Compound & Space group & Case & Method & Remark & Result & measured \\
\hline
ZnSiN$_{2}$ (zinc silicon nitride) & P3m1 & at 4.5 GPa & PET-OMAD-S (machine-learned potential) & - & lowest ω$_{opt}$(Γ) (< 0 if imaginary) 172.2 cm-1 & - \\
HfTaNb$_{2}$N$_{4}$ & P2/m & at 5 GPa & SCAN & - & DOS within ~0.2 eV of E$_{F}$ 0.365 states/eV per atom & - \\
CsGeI$_{2}$Br & Pmm2 & - & HSE06@PBE & - & calculated band gap 2.0 eV & - \\
ZnSO$_{4}$ (zinc(II) sulfate) & F-43m & - & WC & - & average volume per atom 20 A^3/atom & ZnSO4 (Pnma): volume 11.55 Å³/atom (diffraction) \\
LuVS$_{4}$ & I4$_{1}$/amd & [110] axis strained uniaxially by -2% & r²SCAN & - & a 8.769 angstrom; unit-cell edge length c 7.202 angstrom; mass density 4.251 g cm⁻³; mean NN distance 2.233 angstrom; minimum distance from Lu to its nearest neighbors 2.754 angstrom; longest Lu bond length in the first coordination shell 2.833 angstrom & - \\
ScInSe$_{2}$Te & R3m & - & GW (G0W0@PBE) & - & calculated minimum vertical band gap 1.357 eV & - \\
Al4NPAs2 & R3m & - & GGA-PBE & - & mass density 3.242 g cm⁻³; mean NN distance 2.238 angstrom; a 3.792 angstrom; unit-cell edge length c 37.36 angstrom; average distance from the Al site to its first coordination shell 2.316 angstrom & - \\
Mo$_{4}$FeSe$_{8}$ & F-43m & - & MACE-MPA-0 (machine-learned potential) & - & VRH shear modulus G 38.77 GPa; Young's modulus (Voigt–Reuss–Hill average) 100.9 GPa; elastic stiffness constant C$_{11}$ 138.0 GPa; elastic stiffness constant C$_{12}$ 57.72 GPa; elastic stiffness constant C$_{44}$ 37.87 GPa; Poisson's ratio (Hill) 0.301 & - \\
TiSi$_{2}$O$_{6}$ & C2 & -0.75% (001) biaxial strain & GGA-PBE & - & longest Ti bond length in the first coordination shell 1.815 angstrom; strain perpendicular to the (001) plane 0.194 % & - \\
Ga2NAs & P3m1 & +1% biaxial strain in the (10-10) plane & PET-OMAD-S (machine-learned potential) & - & average volume per atom 17 A^3/atom & - \\
SnHfO$_{4}$ & Cmmm & - & revPBE & without LO-TO splitting & highest-frequency Γ mode without LO–TO splitting 724 cm-1 & - \\
Ga$_{4}$N$_{3}$P & P-43m & - & r²SCAN & - & ΔE$_{f}$ -0.4 eV atom⁻¹ & - \\
Cr4O8PdZn & F-43m, cubic & - & PBE+U & - & ΔE$_{f}$ -2.0 eV atom⁻¹ & - \\
SnPbGe$_{2}$ & R3m & [0001] axis strained uniaxially by +0.5% & RPBE & - & average volume per atom 33 A^3/atom & - \\
MgZnBr4 & Cmmm & - & GGA-PBE & - & calculated minimum vertical band gap 2.164 eV & - \\
SnSiO4 & Cmmm & on the lattice of SnGeO4 & rev-vdW-DF2 & without LO-TO splitting & highest-frequency Γ mode without LO–TO splitting 696 cm-1 & - \\
TaVN$_{2}$ & P-6m2 & -1% (0001) biaxial strain & r²SCAN & - & average volume per atom 10 A^3/atom & - \\
TiSeN$_{2}$S & I-4m2 & lattice parameters set to HfSeN$_{2}$S values & GGA-PBE & - & DOS within ~0.2 eV of E$_{F}$ 0.735 states/eV per atom & - \\
Ca3BAsO3 & P63/mmc & - & MACE-MPA-0 (machine-learned potential) & - & bulk elastic modulus 59 GPa & - \\
InAu$_{3}$O$_{2}$ & R-3m & - & SevenNet-0 (machine-learned potential) & doubtful: it relaxed to a cell whose proportions differ from the given one's by over 8%; without LO-TO splitting & highest-frequency Γ mode without LO–TO splitting 710 cm-1 & - \\
Ru (elemental ruthenium) & - & -1% (0001) biaxial strain & EAM (force field) & - & average volume per atom 13 A^3/atom & unstrained Ru (P63/mmc): volume 13.57 Å³/atom (diffraction) \\
2H-aluminum monophosphide & - & [11-20] axis strained uniaxially by +1% & GW (G0W0@PBE) & - & calculated band gap 2.6 eV & unstrained AlP (F-43m): band gap 2.49 eV (300 K, indirect) \\
HfNbCrN$_{3}$ & P3m1 & - & SevenNet-l3i5 (machine-learned potential) & - & VRH shear modulus G 51.98 GPa; Young's modulus (Voigt–Reuss–Hill average) 143.3 GPa; elastic stiffness constant C$_{11}$ 261.6 GPa; elastic stiffness constant C$_{12}$ 181.8 GPa; elastic stiffness constant C$_{13}$ 166.3 GPa; elastic stiffness constant C$_{33}$ 227.5 GPa & - \\
cuprite red copper oxide & - & - & GGA-PBE & doubtful & VRH shear modulus G 7.37 GPa; Young's modulus (Voigt–Reuss–Hill average) 21.63 GPa; elastic stiffness constant C$_{11}$ 119.4 GPa; elastic stiffness constant C$_{12}$ 101.2 GPa; elastic stiffness constant C$_{44}$ 6.42 GPa; Poisson's ratio (Hill) 0.466 & shear modulus 10.35 GPa (Cu2O type, Hill average from single-crystal elastic constants, ultrasonic pulse), Young's modulus 30.12 GPa (cuprite), C11 116.5 GPa (pulse-echo), C12 100.3 GPa (pulse-echo), C44 12.14 GPa (293 K, ultrasonic pulse echo), Poisson's ratio 0.454 (single crystal, ultrasonic) \\